Calculated properties

compound	symmetry	case	theory	remark	result	measured
AlB₅As₆	Amm2	-	PBE+D3(BJ)	-	cell parameter a 6.985 Å; b lattice parameter 3.457 Å; unit-cell edge length c 18.37 Å; mass density 3.973 g/cm^3; mean nearest-neighbor separation 1.983 Å; shortest As–X distance (X in the first shell) 1.887 Å	-
wurtzite CdTe	P63mc	+1% uniaxial strain along [1-100]	SCAN	-	electron effective mass m* 0.08 m_e	unstrained CdTe (F-43m): electron mass = 0.1 m_e (298 K)
molybdenum diarsenide	C2/m	-	PBE	-	N(E) within ~0.2 eV of EF 0.376 states/eV per atom	-
ScLuO3	P21/m	-	PBEsol	-	mass density 7.545 g/cm^3; mean nearest-neighbor separation 2.085 Å; cell parameter a 5.671 Å; b lattice parameter 3.295 Å; unit-cell edge length c 6.335 Å; conventional unit cell angle β 94.97 deg	-
Nb₂Mo₂S₃Se₅	P3m1	-	GFN1-xTB (tight binding)	-	lowest optical phonon frequency at Γ (imaginary shown as negative) -27.54 cm-1	-
elpasolite cesium lithium yttrium chloride	-	-	PBEsol	doubtful	hole effective mass mh* harmonically averaged over directions 1.656 m_e	-
molybdenum diphosphide	Cmc2₁	+4.5% shear strain between [100] and [010]	LDA	-	N(E) within ~0.2 eV of EF 0.164 states/eV per atom; energy relative to the unstrained structure 11.81 meV/atom; σ_shear 5.886 GPa	-
SnSi₅C₄Ge₂	Cm	+1.5% biaxial strain in the (010) plane	r2SCAN	-	N(E) within ~0.4 eV of EF 0.093 states/eV per atom; energy relative to the unstrained structure 6.488 meV/atom; average in-plane normal stress (+ tensile, − compressive) 4.624 GPa	-
trigonal magnesium arsenide	-	-	r2SCAN	-	volume 21 Å³/atom	Mg3As2 (Pn-3m): volume = 22.70 Å³/atom (diffraction)
yttrium lutetium nickel antimonide YLu₃Ni₄Sb₄	P4̄3m	-	MACE-MPA-0 (machine-learned potential)	-	volume 21 Å³/atom	-
titanium tungsten oxide TiWO₄	Cmmm	+2.4% biaxial strain in the (001) plane	PBEsol	-	N(E) within ~0.2 eV of EF 0.627 states/eV per atom	-
WMoS₃Se	P3m1	-1.6% biaxial strain in the (0001) plane	PBE+D3(BJ)	-	cell parameter a 3.132 Å; unit-cell edge length c 24.65 Å; mass density 7.217 g/cm^3; mean nearest-neighbor separation 2.416 Å; shortest W–X distance (X in the first shell) 2.396 Å; longest W–X distance (X = first-shell neighbor) 2.519 Å	-
CaIrO3	Cmcm	-	PBE	-	cell parameter a 3.215 Å; b lattice parameter 9.869 Å; unit-cell edge length c 7.358 Å; mass density 7.973 g/cm^3; mean nearest-neighbor separation 2.090 Å; shortest O–X distance (X in the first shell) 1.997 Å	a = 3.145, b = 9.864, c = 7.298 Å (295 K, synchrotron powder X-ray diffraction, on the paper's own axes)
Ti2NbNiSi8	Pmm2	-	PBE	-	volume 14 Å³/atom	-
In₃PAs₂	I4̄m2	+1.5% biaxial strain in the (001) plane	GFN1-xTB (tight binding)	-	lowest optical phonon frequency at Γ (imaginary shown as negative) 27.28 cm-1	-
Magnéli phase V₅O₉	-	-	PBEsol	-	N(E) within ~0.4 eV of EF 0.559 states/eV per atom; spin polarization P close to the Fermi level 78.99 %; maximum spin magnetic moment on a single atom 1.172 μ_B	-
Li2TaNbO6	Pmm2	-	LDA	doubtful	electron effective mass m* 0.46 m_e	-
hafnium zirconium nitride HfZr₂N₃	P3̄m1	-0.5% uniaxial strain along [11-20]	r2SCAN	-	volume 12 Å³/atom	-
ruthenium vanadium oxide Ru₃VO₆	R3	-	rev-vdW-DF2	doubtful	volume 10 Å³/atom	-
magnesium sulphide	P6₃mc	at 1.5 GPa	CHGNet 0.3.0 (machine-learned potential)	-	volume 22 Å³/atom	MgS (Fm-3m) at ambient pressure: volume = 17.61 Å³/atom (diffraction)
stannite CCdTS	I4̄2m	+1.2% biaxial strain in the (001) plane	SevenNet-l3i5 (machine-learned potential)	-	energy relative to the unstrained structure 1.178 meV/atom; average in-plane normal stress (+ tensile, − compressive) 0.719 GPa	-
barium tin titanium oxide Ba₂SnTiO₆	P4/mmm	-	r2SCAN	doubtful	hole effective mass mh* harmonically averaged over directions 1.457 m_e	-
titanium vanadium oxide TiVO₄	P4̄2₁m	+3% biaxial strain in the (100) plane	PBEsol	-	volume 10 Å³/atom	-
tantalum vanadium selenide TaVSe₅	I4mm	at 4 GPa	PET-MAD-S 1.6 (machine-learned potential)	-	volume 33 Å³/atom	-
TiAgAl2	P3m1	on the lattice of TiNiAl2	BLYP	-	N(E) within ~0.2 eV of EF 0.870 states/eV per atom	-
intermetallic Al₂Au	I4/mcm	-	PBEsol	doubtful	unit-cell edge length c 5.341 Å	-
C15 NaPt₂	-	at 2.5 GPa	PBEsol	-	lowest optical phonon frequency at Γ (imaginary shown as negative) 72.53 cm-1	-
iron niobium sulfide FeNbS₄	Cmmm	-	PBE	-	total magnetic moment per atom 0.0 Bohr magnetons per atom	-
2H-copper indium oxide	-	-2% biaxial strain in the (0001) plane	r2SCAN+rVV10	-	theoretical bandgap 0.7 eV	-
Na₂Mn₂AsSb	P4mm	-2.25% biaxial strain in the (001) plane	HSEsol	-	theoretical bandgap 1.3 eV	-
CdSnO2	P4/nmm	at 0.5 GPa	LDA	-	electron effective mass m* 0.60 m_e	-
barium strontium zirconium oxide BaSrZr₂O₆	Amm2	started as Amm2	MACE-MPA-0 (machine-learned potential)	-	volume 15 Å³/atom	-